DFT results

As measured, BiSBr (Pnma) has a smallest direct gap of 2.03 eV (film, photothermal deflection spectroscopy). At the revPBE+D3(BJ) level, demicheleite-(Br) (BiSBr) shows a computed minimum vertical band gap of 2.049 eV.
At the DFT (PBE) level, Tm4Ni13C4 (Cmmm) shows an average volume per atom of 13 Å^3/atom.
At the MACE-MPA-0 (machine-learned potential) level, WCoCuAl (P4mm) (-1% uniaxial strain along [100]) shows an average volume per atom of 13 Å^3/atom.
According to DFT (PBE), OsFeNi6 (C2/m) (+3% biaxial strain in the (001) plane) has a longest Os bond length in the first coordination shell of 2.608 angstrom and a perpendicular strain ε⊥ along the (001) normal of -2.858 %.
At the DFT (PBEsol) level, Hg4Zn4S3Te5 (P3m1) (+1.2% uniaxial strain along [1-100]) shows a ⟨ε⊥⟩ of -0.405 %.
According to PET-MAD-S 1.6 (machine-learned potential), PbSnS2 (Cm) (-3% biaxial strain in the (010) plane) has an average volume per atom of 25 Å^3/atom.
At the DFT (PBEsol) level, LaNbS4 (I-4m2) (on the lattice of ErNbS4) shows a DOS within ~0.2 eV of EF of 0.124 states/eV per atom.
At the r²SCAN+D3(BJ) level, β-P4S5 (+1.5% uniaxial strain along [001], other dimensions held) shows an average nearest-neighbor distance of 2.108 angstrom, a minimum first-shell distance around S of 2.102 angstrom and a longest S bond length in the first coordination shell of 2.129 angstrom.
According to PW91, Hf3ZrN4 (Cmmm) (remark: doubtful: it includes the strain energy of another functional's geometry) has a formation enthalpy of -1.8 eV atom⁻¹.
According to DFT (PBEsol), YGa2Al3N6 (Cm) has an average volume per atom of 12 Å^3/atom.
At the PET-OMat-S (machine-learned potential) level, CaTi2S4 (C2/m) shows an average volume per atom of 20 Å^3/atom.
According to SevenNet-0 (machine-learned potential), Cr2PCl (P-4m2) (remark: without LO-TO splitting) has a highest optical phonon frequency at Γ of 395 cm-1.
At the rev-vdW-DF2 level, PbSnO2 (P4mm) (+1% uniaxial strain along [110]) shows an a-axis length of 3.940 angstrom, a lattice constant c of 4.909 angstrom, a ρ_calc of 7.798 g/cm³, an average nearest-neighbor distance of 2.264 angstrom, a minimum first-shell distance around Sn of 2.230 angstrom and a longest Sn bond length in the first coordination shell of 2.230 angstrom.
At the PET-MAD-S 1.6 (machine-learned potential) level, Hf2Zr2Si3Ge (Pm) shows an average volume per atom of 18 Å^3/atom.
At the PBE0@PBE level, CdSnO2 (P21/m) (at 8 GPa) shows a computed minimum vertical band gap of 1.867 eV.
At the PW91 level, Sc5InN6 (C2/m) (+1% biaxial strain in the (100) plane) shows a computed minimum vertical band gap of 1.322 eV.
Measurements on Sc2O3 (Ia-3) find an electronic permittivity of 4 (from n squared). At the DFT (PBE) level, Sc2O3 (P6/mmm) shows a min. optical phonon freq. at Γ (imag. as negative) of 145.1 cm-1 and a relative permittivity εr (electronic contribution, averaged over directions) of 4.077.
At the DFT (PBEsol) level, ScSi2NbTe8 (Cm) (-1.5% uniaxial strain along [010]) shows a longest Si bond length in the first coordination shell of 2.728 angstrom.
Experimentally, Sn3N4 (Fd-3m) has a band gap of 1.6 eV (powder, soft X-ray absorption and emission spectroscopy). At the HSE06@PBE level, Sn3N4 (P31c) shows a computed energy gap of 1.4 eV.
At the DFT-LDA level, InGaAl2O6 (Cm) (+1.5% uniaxial strain along [001]) shows an average volume per atom of 10 Å^3/atom.
At the DFT (PBEsol) level, Cu2GaScO4 (P-3m1) shows a min. optical phonon freq. at Γ (imag. as negative) of 42.96 cm-1, a relative permittivity εr (electronic contribution, averaged over directions) of 6.064 and a n_avg (long-wavelength limit, mean over directions) of 2.462.
According to PBEsol+D3(BJ), Au3CuSn4 (P2/m) (+3% uniaxial strain along [001]) has a DOS within ~0.2 eV of EF of 0.344 states/eV per atom.
According to PBE0, MoW2O9 (Cmmm) (-1.5% uniaxial strain along [001]) has a computed energy gap of 2.0 eV.
According to PET-OMat-S (machine-learned potential), CsHf2P2 (I4/mmm) has a min. optical phonon freq. at Γ (imag. as negative) of 12.32 cm-1.
According to DFT-LDA, NbPtS4 (C2/m) (at 1 GPa) has a computed energy gap of 0.0 eV.
According to DFT (PBE), W2As3 (C2/m) (+0.8% uniaxial strain along [100]) has an average volume per atom of 18 Å^3/atom.
At the SevenNet-0 (machine-learned potential) level, ScAlN2 (I41/amd) (-0.8% biaxial strain in the (001) plane) shows a strain energy of 1.681 meV/atom and an average in-plane stress (σxx + σyy)/2 (tensile > 0) of -3.367 GPa.
According to PET-OMat-S (machine-learned potential), Ta2Nb3MoC6 (P3m1) has an elastic modulus C44 of 200.4 GPa.
At the DFT-LDA level, Mn3Sn (P63/mmc) shows a total magnetic moment per atom of 1.1 μB/atom.
In the lab, unstrained Sb2Se3 (Pnma) shows an electron mass of 2.2 m_e. According to PBE+D3(BJ), Sb2Se3 (Pnma) (-1% uniaxial strain along [001]) (remark: doubtful: the k-points may have missed a band edge, or a crossing of bands) has an average electron effective mass of 0.22 m₀.
According to DFT (PBE), InGaBSb3 (Cm) (+2% uniaxial strain along [010]) has an a-axis length of 22.69 angstrom, a cell parameter along the b axis of 4.281 angstrom, a lattice constant c of 6.882 angstrom, a ρ_calc of 5.571 g/cm³, an average nearest-neighbor distance of 2.521 angstrom and a minimum first-shell distance around In of 2.778 angstrom.
At the DFT (PBE) level, YSc2In2N5 (R3m) (remark: doubtful: it includes the strain energy of another functional's geometry) shows a formation enthalpy of -0.9 eV atom⁻¹.